Calculated properties

C3MoTi2 [#62] by r2SCAN => computed Eg 0.00 eV
AlMn3 [#139] by r2SCAN => computed Eg 0.00 eV
AsLaMnTe [#119] by r2SCAN+rVV10 => computed Eg 0.21 eV
BaZrN2 [I-42d] by HSE06 => computed Eg 3.14 eV; vs experimental value: BaZrN2 (P4/nmm): band gap = 1.97 eV (polycrystal, optical absorption edge)
ScWP2 [P3] by r2SCAN+rVV10 => computed Eg 0.00 eV
Se2Te3Zn5 [#1] by r2SCAN+rVV10 => computed Eg 1.69 eV
B3Ba2Ca2ClO9Sr [#5], nonmagnetic calculation by r2SCAN => computed Eg 4.73 eV
CuO4Y2 [#139] by r2SCAN => computed Eg 0.34 eV
NiSc2SbO6 [P1] by r2SCAN+U+rVV10 => computed Eg 3.14 eV
BiIr2O6Pd [#65] by r2SCAN => computed Eg 0.00 eV
NbRu2Ta [#139] by r2SCAN => computed Eg 0.00 eV
O5RuV2 [#13] by HSE06 => computed Eg 1.56 eV
Cr3Pt [#223] by r2SCAN => computed Eg 0.00 eV
Mn4Os5Tc [#123] by PBEsol => computed Eg 0.00 eV
BaGa2Se5Sr [#2] by r2SCAN => computed Eg 2.11 eV
HgZnAs2 [P42/m] by HSE06 => computed Eg 0.92 eV
Ga2O6Ru [#60] by HSE06 => computed Eg 0.98 eV
cryolite-type CuF6Na3 by HSE06 => computed Eg 4.26 eV
Mn2CuAl [P4/mmm] by r2SCAN => computed Eg 0.00 eV
I6N4O5Y4Zr4 [#71] by HSE06 => computed Eg 2.29 eV
Bi2NiO5 [#14] by r2SCAN+U+rVV10 => computed Eg 0.54 eV
CuNiO6Ru2 [#12] by r2SCAN+U => computed Eg 0.00 eV
Cr2SiO4 [Fddd] by HSE06 => computed Eg 4.11 eV
La3Ru7 [#166] by r2SCAN => computed Eg 0.00 eV
Zr2Si [P-62m] by r2SCAN => computed Eg 0.00 eV; vs experimental value: Zr2Si (tetragonal, I4/mcm): band gap = 0 eV (metallic, no gap)
NSc4 [#12] by r2SCAN => computed Eg 0.00 eV
MgReN3 [Cc] by HSE06 => computed Eg 2.89 eV
CFeTb [#131] by r2SCAN (remark: 4f levels left out) => computed Eg 0.00 eV
AlAs4CuGeSn [#82], nonmagnetic calculation by r2SCAN => computed Eg 0.36 eV
Cs2MgTe2 [#72] by HSE06 => computed Eg 3.12 eV
Mo2O5Sr2 [#139] by r2SCAN => computed Eg 0.00 eV
NbNi4Ti5 [#83] by r2SCAN => computed Eg 0.00 eV